{"formula": "Nb1 Rh5 Si1", "sg": "P4/mmm", "case": "Rh-site Fe (11-fold site), 1 in every 20 substituted", "xc": "HSE06", "average DOS within approximately ±0.4 eV of the Fermi level [states/eV per atom]": 0.459, "spin polarisation of the electronic states near the Fermi level [%]": 3.65, "net magnetic moment of the simulation cell (spin only) [μ_B]": 3.576, "highest spin magnetic moment among all atomic sites [μ_B]": 3.505}
{"formula": "Ag1 In1 Te2", "sg": "P-4m2", "case": "neutral vacant Te site, 32 atoms per supercell", "xc": "r2SCANh+SOC", "calculated largest energy gap near the Fermi level [eV]": 0.740, "calculated highest occupied to lowest unoccupied eigenvalue gap [eV]": 0.740, "experiment": "undoped Ag1 In1 Te2 (I-42d): band gap 1.03 eV"}
{"formula": "Al1 Ti2 W1", "sg": "Fm-3m", "case": "Ti-site Nb, 1 in every 16 substituted", "xc": "r2SCAN+SOC", "substitutional energy [eV]": 0.19}
{"formula": "ordered In₀.₂₅Ga₀.₇₅Sb", "sg": "R3m", "case": "neutral vacant Ga site (site 6 of 6), 48-atom host supercell, chemical potentials taken from the elemental phases", "xc": "LDA", "remark": "doubtful: it includes the strain energy of another functional's geometry", "energy of formation [eV]": 1.98}